DFT results

DFT-PBEsol predicts that tetragonal GeO₂ has a lattice constant a of 4.435 Å, a lattice constant c of 2.893 Å, a density of 6.106 g/cm³, a mean distance to the nearest neighbour of 1.890 Å and a shortest distance between two atoms of 1.890 Å. When it is measured, a = 4.396 Å (298 K, X-ray powder diffraction) and the density is 6.239 g/cm³ (α, tetragonal, 293 K).

DFT (r2SCAN) predicts that a neutral V-on-Hf antisite in Hf2TiVO8 (space group P2/m) (24-atom cell) has a density of states within about 0.4 eV of the Fermi level of 0.170 states/eV per atom, a spin polarisation near the Fermi level of 99.79 %, a net spin moment of the cell of 3 μB and a largest spin moment on one atom of 0.869 μB.

DFT-PBE predicts that the (101̄0) facet of hexagonal CaLiAs (space group P6̄2m) (18.6 Å film) has a mean distance to the nearest neighbour of 2.801 Å, a distance between the film's outermost nuclei of 17.48 Å and a shortest distance between two atoms of 2.668 Å.

DFT-PBEsol gives a F_O center (next to 1 Hf and 2 Zr) in tetragonal ordered Hf₀.₅Zr₀.₅O₂ (space group I4̄m2) (5% F) a lattice constant a of 4.021 Å, a lattice constant c of 10.50 Å, a mean distance from the doped site to its 3 nearest neighbours of 2.222 Å and a change in volume per atom of 0.671 %.